Calculated properties

| Formula | Symmetry | Case | Method | Remark | Result | experimental value |
|---|---|---|---|---|---|---|
| MnAl | P4/mmm, No. 123 | Ga(Al) defect, 25% Ga | MGGAC | - | average DOS within approximately ±0.4 eV of the Fermi level 0.527 states/eV per atom; electron spin polarization in an energy window around EF -38.82 %; total spin magnetic moment of the cell 10.7 Bohr magnetons; maximum atom-resolved spin moment 2.823 Bohr magnetons | - |
| ScGaAl2N4 | Cmmm, No. 65 | Si(Ga) defect, 1 in 4 | mBEEF | doubtful | total spin magnetic moment of the cell 0.435 Bohr magnetons; maximum atom-resolved spin moment 0.153 Bohr magnetons | - |
| ordered ZrS1.5Se0.5 | Pmn21, No. 31 | two-dimensional structure, 4 layers | DFT (r2SCAN) | - | calculated band gap 1.0 eV | - |
| Mg3V2O8 | Cmce, No. 64 | Fe(Mg) defect (site 2 of 2), 1 in 6 | DD-RSH-CAM | - | calculated occupied-unoccupied gap 4.123 eV; total spin magnetic moment of the cell 4 Bohr magnetons; maximum atom-resolved spin moment 3.748 Bohr magnetons | - |
| Mg2Hf3ZrIn2 | Fmmm | - | PET-OMat-S (machine-learned potential) | - | transverse acoustic velocity vT in polycrystalline form 2.256 km s⁻¹; elastic Debye temperature θD 269.0 K | - |
| Cd2Mn3O8 | C2/m, No. 12 | (110) surface plane, 15.1 Å film | PET-OMat-S (machine-learned potential) | not the ground state | surface energy γ 1.0 J m⁻² | - |
| ZrPo | P63/mmc | (10-10) surface, 13.0 Å film | r2SCAN+SOC | doubtful: it includes the strain energy of another functional's geometry | surface energy γ 0.2 J m⁻² | - |
| MnGe | P6/mmm, No. 191 | - | hybrid DFT (HSE06) | - | average DOS within approximately ±0.2 eV of the Fermi level 0.379 states/eV per atom; electron spin polarization in an energy window around EF -14.65 %; maximum atom-resolved spin moment 3.173 Bohr magnetons | MnGe (B20 cubic, P213): ordered moment = 1.83 μB (for Mn, 10 K, neutron powder diffraction) |
| K3LaF6 | C2/m, No. 12 | (010) surface plane, 6.7 Å film | HISS+SOC | - | ionization energy 9.3 eV | - |
| α-PbCl2-type MnF2 | - | Li(i)× defect, 24-atom cell | DFT (r2SCAN) | not the ground state | calculated largest Eg near the Fermi energy 1.629 eV; calculated occupied-unoccupied gap 0.000 eV | undoped MnF2 (rutile, P42/mnm): band gap = 9.0 eV |
| CrB-type YGe | Cmcm, No. 63 | (100) surface plane, 4.2 Å film | r2SCAN+rVV10 | - | WF 3.8 eV | - |
| Hf6PdAs2 | P31m | Y substituting for Hf (4-fold site), 1 in 18 | r2SCAN+SOC | - | average DOS within approximately ±0.4 eV of the Fermi level 0.571 states/eV per atom | - |
| ScPdP | Pnma, No. 62 | (001) surface plane, 3.7 Å film | hybrid DFT (HSE06) | - | ionization energy 4.0 eV | - |
| Y4N3 | R-3m, No. 166 | (11-20) surface plane, 6.9 Å film | DFT (PBEsol) | - | average DOS within approximately ±0.2 eV of the Fermi level 0.733 states/eV per atom | - |
| ordered W0.1875Mo0.8125 | Amm2, No. 38 | V(Mo)× defect (site 3 of 7), 32-atom cell | DFT (r2SCAN) | doubtful | average DOS within approximately ±0.4 eV of the Fermi level 0.549 states/eV per atom | - |
| Pd2AsTe | P-6m2, No. 187 | (11-20) surface plane, 7.9 Å film | PET-MAD-S 1.6 (machine-learned potential) | - | surface energy γ 0.6 J m⁻² | - |
| Ta2Rh5Ni | Pbam, No. 55 | Pt(Ni) defect, 1 in 4 | SG4 | - | average DOS within approximately ±0.4 eV of the Fermi level 0.631 states/eV per atom | - |
| RuBiSb | P21/c | (100) surface, 11.4 Å film | HLE16 | - | WF 4.8 eV | - |
| NaAuTe | P63/mmc, No. 194 | Zn(Au) defect, 1 in 8 | DFT (r2SCAN) | doubtful | substitution energy E_sub 0.5 eV | - |
| Ti2FeIr2PdAl2 | P-4m2, No. 115 | - | DFT (PBEsol) | - | average DOS within approximately ±0.4 eV of the Fermi level 0.537 states/eV per atom; electron spin polarization in an energy window around EF 19.98 %; maximum atom-resolved spin moment 0.688 Bohr magnetons | - |
| Cd2Zn2Se3Te | Pm, No. 6 | Li(i)× defect, 32-atom cell, from the pure elements | optB88-vdW | doubtful: it includes the strain energy of another functional's geometry | E_f 0.0 eV | - |
| ceria (CeO2) | Fm-3m | (111) surface, 15.6 Å film | r2SCAN+SOC | - | ionization energy 6.6 eV | CeO2 (Fm-3m): ionisation energy = 7.7 eV (film, (111) face, photoelectron spectroscopy) |
| LaAgSb2 | P4/nmm, No. 129 | V(Sb)× defect (4-fold site), 32-atom cell, from the pure elements | DFT (r2SCAN) | - | E_f 2.1 eV | - |
| BaAs3 | C2/m, No. 12 | - | TPSS | doubtful: it includes the strain energy of another functional's geometry | heat of formation -0.7 eV per atom | - |